DFT results

| Crystal | Symmetry | System | Method | Remark | Magnetic moment [μB/atom] | lab value |
|---|---|---|---|---|---|---|
| SrNi₂F₆ | P3̄1m | - | PBEsol+SOC | - | 0.44 | - |
| L12 CrPt₃ | Pm3̄m | -0.75% (001) biaxial strain | HSE | - | 0.72 | unstrained CrPt3 (Cu3Au type, Pm-3m): saturation moment per atom = 0.545 μB (0 K, ordered state) |
| AuFeI4 | I-4 | - | HSE | not the ground state | 0.83 | - |
| TiCoGe | P6̄2m | +3.6% (0001) biaxial strain | BEEF-vdW | doubtful: the cells may be in different spin or electronic states, so their differences needn't come from the stated change | 0.32 | - |
| MnGa4 | Im-3m | +2% biaxial strain in the (001) plane | r2SCAN+SOC | - | 0.00 | - |
| ZrAl₂Mn₃ | P4/mmm | - | rev-vdW-DF2+SOC | doubtful: the result may owe much to the strain of another method's geometry | 1.27 | - |
| Rb₂MoH₄Br₂ | I4/mmm | - | BEEF-vdW | - | 0.22 | - |
| Fe₃Ge | Fm3̄m | under uniaxial strain of -2.4% in the [111] direction | BEEF-vdW | - | 1.44 | unstrained Fe3Ge (Fm-3m): saturation moment per atom = 1.323 μB (saturation magnetisation) |